Simulation summary

Tersoff (force field) run on SiGe in No. 40, sheared by +1.5% between the [001] and [010] axes (remark: without LO-TO splitting) finished: ω_max(Γ) = 498 cm^-1 [experimental value: Si0.5Ge0.5 (diamond-type random alloy, Fd-3m): highest zone-centre phonon = 490 cm⁻¹ (film, 300 K, Raman scattering)]
LDA run on ZrCl4 in P2/c finished: mean atomic volume = 25.0 Å^3/atom [experimental value: volume = 27.82 Å³/atom (diffraction)]
GGA-PBE run on Co₂Ir in No. 139 (remark: not the ground state) finished: minimum optical phonon frequency ω_min at the Γ point (imaginary modes negative) = 131.8 cm^-1
GGA-PBE run on MgZn₄S₃Se₂ in No. 160 finished: mean atomic volume = 22.6 Å^3/atom
r²SCAN run on BaHF in No. 216 finished: mean atomic volume = 20.4 Å^3/atom
GGA-PBEsol run on TaSiC₂ in No. 156, under biaxial strain of +1.2% in the (0001) plane finished: mean atomic volume = 12.3 Å^3/atom
GFN1-xTB (tight binding) run on 21R-SiC, sheared by +2.25% between the [112̄0] and [11̄00] axes finished: hole eff. mass (directional harmonic avg.) = 1.086 mₑ [experimental value: unstrained SiC (6H, P63mc): hole mass = 1 m_e (single overall value)]
GGA-PBE run on MoRh3 in P63/mmc, on the lattice of MoCo3 finished: average nearest-neighbor distance = 2.517 Å, average Rh-site bond length (12 nearest neighbors) = 2.535 Å